Crystal & Space group & System & Method & Remark & Result & experiment \\
\hline
Pd$_6$Al$_2$Ge & P$\bar{6}$2m, hexagonal & - & r2SCAN & - & bulk modulus B 164 GPa & - \\
Ge2 Ho1 Pd2 & I4/mmm, tetragonal & - & PBE & 4f moments left out & magnetic moment per atom 0.00 μB/atom & - \\
bismuth titanate & Fmm2, orthorhombic & - & r2SCAN+rVV10 & - & ΔH$_f$ -2.34 eV atom⁻¹ & - \\
NbRu$_3$B & Pm$\bar{3}$m, cubic & - & r2SCAN & - & magnetic moment per atom 0.00 μB/atom & - \\
PtO & P42/mmc & - & rev-vdW-DF2 & - & ρ$_{calc}$ 13.46 g/cm3; electronic density of states at the Fermi level N(E$_F$) 0.25 per eV per atom & density = 14.1 g/cm³ (tetragonal, 298 K) \\
RbSnF$_3$ & P31c, trigonal & - & PBEsol & - & magnetic moment per atom 0.00 μB/atom & - \\
ZrTa$_2$V$_6$ & P$\bar{3}$m1, trigonal & - & PBE & - & ρ$_{calc}$ 8.99 g/cm3; E$_{compound}$ − E$_{competing}$ phases 34 meV per atom; cohesive energy 6.12 eV atom⁻¹; electronic density of states at the Fermi level N(E$_F$) 1.98 per eV per atom & - \\
RbAs & P2$_1$2$_1$2$_1$, orthorhombic & - & r2SCAN & - & clamped-ion permittivity ε$_∞$ computed with the r2SCAN functional 6.43 & - \\
cerium orthovanadate & I4$_1$/amd, tetragonal & - & PBE & - & site magnetic moment (max.) 0.74 Bohr magnetons; μ_0M_s 0.13 T; abs(P(E$_F$)) 100 %; E(lowest non-FM order) − E(FM) 20 meV per magnetic atom & - \\
GaGe$_2$As$_3$ & R3m, rhombohedral & - & r2SCAN+D4 & - & V/N 22.8 Å³ per atom & - \\
Mg$_3$Co$_4$Ge$_4$ & Immm, orthorhombic & - & r2SCAN & - & ρ$_{calc}$ 6.00 g/cm3; electronic density of states at the Fermi level N(E$_F$) 0.57 per eV per atom & - \\
Cs$_2$Cd$_3$Te$_4$ & P4$_2$/nnm, tetragonal & - & r2SCAN+rVV10 & - & V/N 37.4 Å³ per atom & Cs2Cd3Te4 (Ibam): volume = 37.08 Å³/atom (diffraction) \\
Ta$_3$NbB$_4$S$_2$ & P3m1, trigonal & - & r2SCAN+rVV10 & - & magnetic moment per atom 0.07 μB/atom & - \\
Li$_2$NbVO$_4$ & P6$_3$/mmc, hexagonal & - & r2SCAN & - & V/N 9.2 Å³ per atom & - \\
TaVW & I4mm, tetragonal & - & r2SCAN & - & G 46.1 GPa; Young's modulus of elasticity 130 GPa & - \\
chalcopyrite MgSnP$_2$ & - & - & DD-r2SCANH with spin-orbit coupling & - & calculated band gap 2.40 eV & - \\
TbCuGe & P6$_3$/mmc, hexagonal & ISPIN = 1 & r2SCAN & - & V/N 19.1 Å³ per atom & - \\
Cs$_2$Te$_3$ & Cmc2$_1$, orthorhombic & start: r²SCAN & GW (G₀W₀@r2SCAN) & - & calculated band gap 1.44 eV & - \\
Pt5AuO8 & P-4m2 & - & r2SCAN & - & V/N 12.7 Å³ per atom & - \\
molysite (iron(III) chloride) & - & - & r2SCAN+U+rVV10 & - & ρ$_{calc}$ 2.92 g/cm3; E$_{compound}$ − E$_{competing}$ phases -101 meV per atom & density = 2.898 g/cm³ (298 K) \\
BaPbTi$_2$O$_6$ & P4mm, tetragonal & - & r2SCAN & - & G 55 GPa; Young's modulus of elasticity 137 GPa & - \\
Pd2Tl & Pnma & - & r2SCAN & - & V/N 17.4 Å³ per atom & - \\
LiBaNbO4 & I-4 & - & PBE & - & ΔH$_f$ -2.72 eV atom⁻¹ & - \\
VMnB$_3$ & Cmcm, orthorhombic & - & r2SCAN & - & magnetic moment per atom 0.00 μB/atom & - \\
Al3(BO3)2F3 & R32 & - & r2SCAN & - & ΔH$_f$ -3.13 eV atom⁻¹ & - \\
Li3W3N5 & R3m & - & r2SCAN & - & V/N 9.3 Å³ per atom & - \\
KPrS2 & R-3m & - & HSE06 & 4f levels left out & calculated band gap 3.09 eV & - \\
K$_2$Nb$_3$Cl$_9$ & C2/m, monoclinic & - & HSEsol & - & ΔH$_f$ -1.70 eV atom⁻¹ & - \\
BeP$_2$O$_4$F$_4$ & Cc, monoclinic & - & an optimally tuned hybrid & - & calculated band gap 11.27 eV & - \\
La$_2$FeVO$_6$ & P2$_1$/c, monoclinic & - & r2SCAN+U & - & magnetic moment per atom 0.00 μB/atom & - \\
La$_2$Hg$_3$Ga & P6/mmm, hexagonal & - & r2SCAN & - & ρ$_{calc}$ 10.09 g/cm3; E$_{compound}$ − E$_{competing}$ phases 41 meV per atom; cohesive energy 2.62 eV atom⁻¹; electronic density of states at the Fermi level N(E$_F$) 0.64 per eV per atom & - \\
LuYCl$_6$ & P312, trigonal & - & r2SCAN0 & - & calculated band gap 7.48 eV & - \\